First-principles data

At the LDA level, C incorporated on the N sublattice (C(N)) (site 2 of 4) in ordered Si0.5Ge1.5N2O (P1) (on 1 of 12 sublattice sites) shows a computed maximum gap around the Fermi energy of 1.926 eV and a computed HOMO-LUMO gap of 0.774 eV.
At the HSE06@PBE level, a neutral vacancy on the Se sublattice (V(Se)) in a sheet of GaSe (cell size N_atoms = 36) shows a computed maximum gap around the Fermi energy of 1.339 eV and a computed HOMO-LUMO gap of 1.339 eV.
At the HSE06 level, a 2D sheet of GeTiO3 shows a computed maximum gap around the Fermi energy of 2.708 eV and a computed HOMO-LUMO gap of 2.708 eV.
At the HSE06 level, ordered Ga0.5Al0.5Se0.75S0.25 (P3m1) shows a computed maximum gap around the Fermi energy of 1.749 eV and a computed HOMO-LUMO gap of 1.749 eV.
At the HSE06 level, ordered SnS1.5Se0.5 (Ima2) shows a computed maximum gap around the Fermi energy of 1.602 eV and a computed HOMO-LUMO gap of 1.602 eV.
According to r²SCAN+rVV10, ScPb2TaO6 (Amm2) has a computed maximum gap around the Fermi energy of 3.225 eV and a computed HOMO-LUMO gap of 3.225 eV.
According to HSE06@PBE, a neutral vacancy on the Te sublattice (V(Te)) (site 2 of 4) in BiSbSeTe2 (Cm) (cell size N_atoms = 30) has a computed maximum gap around the Fermi energy of 0.507 eV and a computed HOMO-LUMO gap of 0.507 eV.
At the r²SCAN+rVV10 level, calcite-type SrCO3 shows a computed maximum gap around the Fermi energy of 5.216 eV and a computed HOMO-LUMO gap of 5.216 eV.
According to HSE03, LaTaO4 (C2/c) has a computed maximum gap around the Fermi energy of 5.284 eV and a computed HOMO-LUMO gap of 5.284 eV.
At the HSE06@PBE level, neutral antisite Au on the I sublattice (Au(I)) in RbAuIBr2 (P-1) (cell size N_atoms = 30) (remark: doubtful) shows a computed maximum gap around the Fermi energy of 1.074 eV.
According to HSE06, ordered In0.5Al1.5O3 (Cm) has a computed maximum gap around the Fermi energy of 5.064 eV and a computed HOMO-LUMO gap of 5.064 eV.
According to HSE06+D3(BJ), ordered CuGa0.5Al0.5O2 (P-3m1) has a computed maximum gap around the Fermi energy of 2.664 eV and a computed HOMO-LUMO gap of 2.664 eV. As measured, CuGa0.5Al0.5O2 (alloy, R-3m) has a band gap of 2.84 eV (optical absorption).
According to r²SCAN, GeSe2 (Fdd2) has a computed maximum gap around the Fermi energy of 1.803 eV and a computed HOMO-LUMO gap of 1.803 eV. Measurements on GeSe2 (amorphous) find an optical gap of 2.18 eV (298 K, Tauc gap).
At the HSEsol level, Cu2InAlO4 (P-3m1) shows a computed maximum gap around the Fermi energy of 1.978 eV and a computed HOMO-LUMO gap of 1.978 eV.
At the HSE06@PBE level, GaAl2N3 (P3m1) shows a computed maximum gap around the Fermi energy of 4.330 eV and a computed HOMO-LUMO gap of 4.330 eV. When GaAl2N3 (alloy, P63mc) is measured, the band gap is 4.87 eV (film, optical transmittance and reflectance).
At the HSE06 level, Se incorporated on the S sublattice (Se(S)) in sphalerite (ZnS) (on 1 of 16 sublattice sites) shows a computed maximum gap around the Fermi energy of 3.300 eV and a computed HOMO-LUMO gap of 3.300 eV. Experiment gives undoped ZnS (β, F-43m) a band gap of 3.54 eV (300 K).
At the GFN1-xTB (tight binding) level, ordered Sn0.25Si0.75C (P3m1) (with +1.5% equibiaxial strain parallel to (0001) in the ordered crystal's frame) shows a computed maximum gap around the Fermi energy of 2.036 eV and a computed HOMO-LUMO gap of 2.036 eV.
According to PW91, ceria (CeO2) (Fm-3m) has a computed maximum gap around the Fermi energy of 1.835 eV and a computed HOMO-LUMO gap of 1.835 eV. As measured, it has a band gap of 3.2 eV (bulk).
According to r²SCAN, Hf incorporated on the Zr sublattice (Hf(Zr)) in ordered Ba0.5Sr0.5Zr0.5Ti0.5O3 (I-4) (on 1 of 4 sublattice sites) has a computed maximum gap around the Fermi energy of 2.954 eV and a computed HOMO-LUMO gap of 2.954 eV.
At the LDA level, a neutral vacancy on the N sublattice (V(N)) in nitratine (NaNO3) (cell size N_atoms = 40) shows a computed maximum gap around the Fermi energy of 1.194 eV and a computed HOMO-LUMO gap of 0.951 eV.
According to HSE06@PBE, Nb incorporated on the Mo sublattice (Nb(Mo)) in a sheet of ZrMo2O8 (with 25% niobium) (remark: doubtful: the cells may differ in a second way, such as a distortion that only some of them made, so their differences needn't come from the stated change) has a computed maximum gap around the Fermi energy of 2.911 eV, a computed HOMO-LUMO gap of 2.046 eV and a maximum site-projected spin moment of 0.428 μB.
According to mBJ, PbAl2SnO6 (R3) has a computed maximum gap around the Fermi energy of 2.324 eV and a computed HOMO-LUMO gap of 2.324 eV.
According to PBEsol+D3(BJ), In3Ga4AlN8 (Pm) has a computed maximum gap around the Fermi energy of 0.729 eV and a computed HOMO-LUMO gap of 0.729 eV.
According to LDA, the neutral Ga self-interstitial (Ga(i)) in ordered In0.75Ga0.25Se (P3m1) (cell size N_atoms = 32) has a computed maximum gap around the Fermi energy of 0.353 eV and a computed HOMO-LUMO gap of 0.000 eV.
At the SCAN level, a neutral vacancy on the Rb sublattice (V(Rb)) in RbAuSe (Cmcm) (biaxially strained by +1.6% in the (100) plane, cell of 24 atoms) (remark: doubtful: the moment doesn't fit the electron count, so bands are partly filled on this k-mesh) shows a computed maximum gap around the Fermi energy of 2.101 eV and a computed HOMO-LUMO gap of 0.000 eV.
At the HSE06@PBE level, a neutral vacancy on the O sublattice (V(O)) in h-MgO (P6_3/mmc) (cell size N_atoms = 32) shows a computed maximum gap around the Fermi energy of 2.536 eV and a computed HOMO-LUMO gap of 2.536 eV. Measurements on undoped MgO (rock salt, Fm-3m) find a band gap of 7.83 eV.
According to mBJ, a neutral Li interstitial (Li(i)) in ZnGeP2 (P-4m2) (cell size N_atoms = 32) has a computed maximum gap around the Fermi energy of 0.843 eV and a computed HOMO-LUMO gap of 0.000 eV. Experiment gives undoped ZnGeP2 (chalcopyrite, I-42d) a band gap of 2.1 eV.
According to HSE06@PBE, Ge incorporated on the Si sublattice (Ge(Si)) (site 1 of 2) in ordered Hf0.5Zr0.5SiO4 (I-4) (on 1 of 4 sublattice sites) has a computed maximum gap around the Fermi energy of 6.322 eV and a computed HOMO-LUMO gap of 6.322 eV.
At the HSE06@PBE level, LiF2H (R-3m) shows a computed maximum gap around the Fermi energy of 10.27 eV and a computed HOMO-LUMO gap of 10.27 eV.
According to GGA-PBE, Y substituting for Zr (site 1 of 2) in HfZr3O8 (Amm2) (1 in 6) has a computed maximum gap around the Fermi energy of 4.231 eV and a computed HOMO-LUMO gap of 0.000 eV.
At the HSE06@PBE level, ordered In0.25Ga0.25Al0.5N (Cm) shows a computed maximum gap around the Fermi energy of 2.933 eV and a computed HOMO-LUMO gap of 2.933 eV.
According to r²SCAN, NaLiAg2Cl4 (Pmm2) has a computed maximum gap around the Fermi energy of 2.595 eV and a computed HOMO-LUMO gap of 2.595 eV.